First-principles data

MgPb₃Se₂Te₂ (No. 156) / GGA-PBEsol / mean atomic volume: 37.5 Å3/atom
InGa₆AlN₈ (No. 111), (001) plane strained biaxially by +1.2% / MACE-MPA-0+D3(BJ) (machine-learned potential) / mean atomic volume: 11.9 Å3/atom
Pb₂HfSnO₆ (No. 107), under an applied pressure of 6 GPa / PET-MAD-S 1.6 (machine-learned potential) / mean atomic volume: 13.5 Å3/atom
InBAs₂ (No. 115), (001) plane strained biaxially by +4.5% / PET-OMAD-S (machine-learned potential) / mean atomic volume: 21.1 Å3/atom
wurtzite ZnSe (P63mc) / r²SCAN / mean atomic volume: 22.7 Å3/atom [measured: volume = 22.39 Å³/atom (diffraction)]
WMoO₆ (No. 11) / rev-vdW-DF2 / mean atomic volume: 12.7 Å3/atom
CoNiSi₂ (No. 31) / SevenNet-l3i5 (machine-learned potential) (remark: doubtful: it relaxed to a cell whose proportions differ from the given one's by over 8%) / mean atomic volume: 11.9 Å3/atom
FePtCoNi (No. 47) / SevenNet-0 (machine-learned potential) / mean atomic volume: 12.4 Å3/atom
ZrTiSi₂ (No. 31), (010) plane strained biaxially by -2% / GGA-PBE / mean atomic volume: 16.0 Å3/atom
Zr₅SiN₈ (No. 216) / GGA-PBE / mean atomic volume: 12.8 Å3/atom
Ni₂GeSi (No. 31) / GGA-PBEsol / mean atomic volume: 12.5 Å3/atom
NiZn (R-3m) / GGA-PBE / mean atomic volume: 12.2 Å3/atom [measured: NiZn (Pm-3m): volume = 12.30 Å³/atom (diffraction)]